Q: What does DFT (PBEsol) give for wurtzite CdSe in P63mc (at 2 GPa)?
A: The elastic constant C33 is 90.78 GPa, the elastic constant C44 is 11.34 GPa, the Poisson's ratio (Hill average) is 0.400, the longitudinal speed of sound in a polycrystal is 3.679 km/s, the transverse speed of sound in a polycrystal is 1.503 km/s and the elastic Debye temperature is 168.3 K.
As measured, CdSe (P63mc) at ambient pressure has a Poisson's ratio of 0.37, a longitudinal speed of sound of 3.86 km/s (single crystal, 300 K, piezoelectrically active mode), a transverse speed of sound of 1.54 km/s (single crystal, 300 K, piezoelectrically active shear mode) and a Debye temperature of 180 K. As measured, CdSe (hexagonal, P63mc) at ambient pressure has a C33 of 83.55 GPa (single crystal, 298 K) and a C44 of 13 GPa (298 K, ultrasound).

Task: estimate the DFT (r2SCAN) result for Hg4Se3Te in R3m (on the lattice of Cd4Se3Te).
Answer: computed band gap 0.00 eV

Task: estimate the DFT (r2SCAN) result for Mn2OSe in I-42d (remark: not the ground state).
Answer: volume 18.6 Å³/atom

Task: estimate the optB88-vdW result for V3S2 in I4/mmm.
Answer: lowest optical phonon at the zone centre (negative if imaginary) 73.95 cm⁻¹

Task: estimate the DFT (r2SCAN) result for GeSi6C in R3m (+1.6% uniaxial strain along [1-100]) (remark: without LO-TO splitting).
Answer: highest zone-center phonon frequency 742 cm-1

Task: estimate the DFT (PBEsol) result for Cu5Pd in R32.
Answer: volume 12.0 Å³/atom

Q: What does DFT (PBEsol) give for TiHg2Cu3 in P-3m1?
A: The computed band gap is 0.00 eV.

Q: What does DFT (PBEsol) give for Ba4SrAu2S4O4 in Immm (remark: doubtful)?
A: The mean electronic relative permittivity is 5.686 and the long-wavelength refractive index (mean over directions) is 2.384.

Q: What does DFT (PBEsol) give for GaAl3As2Bi2 in P3m1?
A: The density of states within about 0.2 eV of the Fermi level is 0.073 states/eV per atom, the shear modulus (Hill average) is 26.16 GPa, the Young's modulus (Hill average) is 67.37 GPa, the elastic constant C11 is 88.86 GPa, the elastic constant C12 is 39.69 GPa and the elastic constant C13 is 26.60 GPa.

Q: What does DFT (PBEsol) give for NbFe4Pd in F-43m?
A: The lowest optical phonon at the zone centre (negative if imaginary) is 159.5 cm⁻¹.

Task: estimate the r2SCAN-L result for V2Pt3Zn in P4/mmm.
Answer: density of states within about 0.4 eV of the Fermi level 0.710 states/eV per atom

Q: What does DFT (LDA) give for Ca2Nb2O7 in C2/m?
A: The formation energy is -3.25 eV/atom.
In experiments on Ca2Nb2O7 (P21), the formation enthalpy is -3346 kJ/mol (298.15 K).